First-principles data

[PBEsol] Ta3ZrW2C3 [P3m1]: heat of formation = -0.45 eV per atom
[SevenNet-l3i5+D3(BJ) (machine-learned potential)] Cs2Rb2Li2BiSb [Pm] (remark: doubtful: it relaxed to a cell whose proportions differ from the given one's by over 8%): B0 = 15 GPa
[OFR2] HfTiSe2Te2 [Pm, no. 6], under biaxial strain of +1.5% in the (100) plane, other dimensions fixed: average DOS within approximately ±0.2 eV of the Fermi level = 0.306 states/eV per atom
[r2SCAN] Li2MgZnAs2 [P-4m2, no. 115]: hole effective mass (harmonic mean over directions) = 0.242 m_e
[PBEsol+D3] MgBeSi2As4 [I-4, no. 82]: hole effective mass (harmonic mean over directions) = 0.255 m_e
[WC] dicopper oxide [Cmcm, no. 63] (remark: doubtful: it includes the strain energy of another functional's geometry): energy per atom referenced to the Pn-3m structure = 95.95 meV per atom
[HSE12s] Co2PdNi3As3 [Amm2]: calculated energy gap = 0.00 eV
[PBEsol] magnesium dibromide [I-42d, no. 122]: volume = 33.4 Å³/atom
[sX-LDA] In4As2PSb [I-4, no. 82], +1% isotropic strain within the (001) plane: volume = 28.6 Å³/atom
[PBE0] HgBe3S2Se2 [Pmm2, no. 25]: calculated smallest valence-to-conduction band gap at the same k-point = 3.200 eV
[r2SCAN] cubic boron monoarsenide, +3.6% shear, axes [110] and [001] (remark: without LO-TO splitting): maximum zone-center phonon frequency (no LO-TO splitting) = 718 cm^-1; vs observed: unstrained BAs (zinc blende, F-43m): highest zone-centre phonon = 698 cm⁻¹ (single crystal, 294 K, Raman spectroscopy)
[PBEsol] In6P3AsSb2 [P3m1, no. 156], -1.5% strain along the [1-100] axis, no transverse cell relaxation: frequency of the lowest Γ-point optical mode (negative values denote imaginary frequencies) = 23.93 cm^-1